Computed values

rhombohedral Ti$_3$Nb$_2$N$_5$ (R$\bar{3}$m) (biaxially strained by +1.6% in the (10$\bar{1}$0) plane) was studied in PBEsol, where its V/N equals 10 A^3/atom.
TaNbC2 (R-3m) (-1.5% biaxial strain in the (0001) plane) was studied in r²SCAN+D3(BJ), where its V/N equals 11 A^3/atom.
rhombohedral TlSbPBr (R3m) (biaxially strained by -0.8% in the (0001) plane) was studied in PBEsol, where its V/N equals 27 A^3/atom.
AgIn (P-6m2) (+1% uniaxial strain along [11-20]) was studied in LDA, where its V/N equals 19 A^3/atom.
Within PBE+D3(BJ), Hg2NF (R3m) is found to have a V/N of 20 A^3/atom.
Within PBE+D3(BJ), Sn3SSe5 (P3m1) is found to have a V/N of 25 A^3/atom.
monoclinic HfZr$_3$TiN$_5$ (Cm) (-1.2% uniaxial strain parallel to [001]) was studied in PBEsol, where its V/N equals 11 A^3/atom.
Within TPSS, monoclinic SnGe$_2$O$_6$ (C2) (biaxially strained by +2% in the (010) plane) is found to have a V/N of 16 A^3/atom.
hexagonal Ta$_2$WN$_3$ (P$\bar{6}$2m) was studied in PBE, where its V/N equals 11 A^3/atom.
Within r²SCAN, D019 YAl3 (P63/mmc) (-3.6% biaxial strain in the (0001) plane) is found to have a V/N of 19 A^3/atom.
tetragonal Cd$_4$SnSiO$_8$ (I$\bar{4}$) was studied in PBEsol, where its V/N equals 14 A^3/atom.
Within PBE, rhombohedral CaPbF$_4$ (R$\bar{3}$m) is found to have a V/N of 16 A^3/atom.
Within PBEsol, Nb2MnB2 (P4/mbm) (spins alternating (100) planes) is found to have a V/N of 11 A^3/atom.
monoclinic ordered Zr$_{0.25}$Ti$_{0.75}$Si (P2$_1$/m) (+1.5% uniaxial strain parallel to [010]) was studied in r²SCAN, where its V/N equals 16 A^3/atom.
Within PET-OMAD-S (machine-learned potential), ZrGe3Si2N8 (C2) (+3% biaxial strain in the (001) plane) is found to have a V/N of 12 A^3/atom.
tetragonal CuO (P4$_2$/mmc) (biaxially strained by -3% in the (001) plane) was studied in PBE, where its V/N equals 11 A^3/atom. In the lab, unstrained CuO (C2/c) shows a volume of 10.13 Å³/atom (diffraction).